| Compound | Space group | Functional | V/N [Å³ per atom] | measured |
|---|---|---|---|---|
| La8In | I4/mmm | r2SCAN | 35.7 | - |
| lithium iron(III) oxide (LiFeO2) | Pna21 | r2SCAN+U | 11.0 | - |
| LuAl26B54 | P6/mmm | r2SCAN | 8.6 | - |
| BaZn2(AsO4)2 | R-3 | r2SCAN | 13.1 | BaZn2(AsO4)2 (P21/c): volume 15.90 Å³/atom (diffraction) |